We ran PBEsol on D022 VPd3 (I4/mmm) (remark: not the ground state) and found that its total magnetic moment per atom is 0.09 μB/atom. When FeNi (R-3m, #166) is calculated with PBE, the total magnetic moment per atom is 1.60 μB/atom. When Fe0.5Ni0.5 (alloy, Fm-3m) is measured, the saturation moment per atom is 1.69 μB (experimental value quoted from Swartzendruber et al.). We ran PBE on Pb4Fe3Ru (R3, #146) (keeping the RuFe3Sn4 lattice) and found that its total magnetic moment per atom is 0.69 μB/atom. When iron phosphate (Cmcm, #63) is calculated with r2SCAN, the total magnetic moment per atom is 0.83 μB/atom. When Ru2CeSi2 (I4/mmm, #139) (uniaxially strained by -2% along [100]) is calculated with PBEsol, the total magnetic moment per atom is 0.03 μB/atom. We ran r2SCAN+rVV10 on bismuth ferrite (R3m, #160) and found that its total magnetic moment per atom is 0.00 μB/atom. In the lab, BiFeO3 (perovskite) shows a saturation moment per atom of 0.01 μB (in a saturating field, 5 K, weak ferromagnetism of canted antiferromagnet, epitaxial film, SQUID magnetometry). When MgMnSeTe (Pmm2) is calculated with r2SCAN, the total magnetic moment per atom is 0.00 μB/atom. When ZrTi2VN4 (P2/m, #10) (+2% equibiaxial strain in (010), other strain components zero) is calculated with PBEsol, the total magnetic moment per atom is 0.09 μB/atom. We ran SCAN on gamma′-Fe4C (Pm-3m) (spins ferromagnetic) and found that its total magnetic moment per atom is 2.08 μB/atom. When MnRh (Pm-3m) is calculated with LDA (remark: doubtful: the run may have ended in a false, metastable or unconverged electronic or spin state), the total magnetic moment per atom is 0.00 μB/atom. We ran PBE on HfZr2MoO8 (P-4m2) and found that its total magnetic moment per atom is 0.17 μB/atom. We ran revTPSS on Co2V (P-3m1, #164) (keeping the VCr2 lattice) and found that its total magnetic moment per atom is 0.84 μB/atom. When Sn2Co3Mn3 (Amm2, #38) is calculated with PBEsol, the total magnetic moment per atom is 1.41 μB/atom. When Mg3V5Fe (C2) is calculated with PBE, the total magnetic moment per atom is 0.08 μB/atom. When RuCoAl (Cmcm) (+3% biaxial strain in the (001) plane, other dimensions held) is calculated with PBEsol, the total magnetic moment per atom is 0.69 μB/atom. When TiMnLiF6 (P321, #150) is calculated with r2SCAN, the total magnetic moment per atom is 0.45 μB/atom. When RuFe (Pm-3m, #221) (ε_biax = +1% in the (001) plane) is calculated with PBE, the total magnetic moment per atom is 0.00 μB/atom. When rhombohedral chromium(III) selenide is calculated with r2SCAN, the total magnetic moment per atom is 1.20 μB/atom. When Ni6Pt3Fe2Mn (Pmm2, #25) (ε_biax = +2.4% in the (100) plane) is calculated with PBEsol, the total magnetic moment per atom is 1.20 μB/atom. We ran SCAN on Co2Ni (I4/mcm) and found that its total magnetic moment per atom is 1.52 μB/atom. We ran PW91 on GaVMg14 (Amm2, #38) and found that its total magnetic moment per atom is 0.20 μB/atom. We ran PBEsol on Ni3Zr2Ba2O8 (I4/mmm, #139) and found that its total magnetic moment per atom is 0.02 μB/atom. We ran PW91 on PdCo3 (Pmmm, #47) and found that its total magnetic moment per atom is 1.39 μB/atom. When PdCo (P-3m1) (-3% biaxial strain in the (0001) plane, other dimensions held) is calculated with PBE (remark: not the ground state), the total magnetic moment per atom is 0.00 μB/atom. As measured, unstrained PdCo (alloy, Fm-3m) has a saturation moment per atom of 1.165 μB (magnetic induction).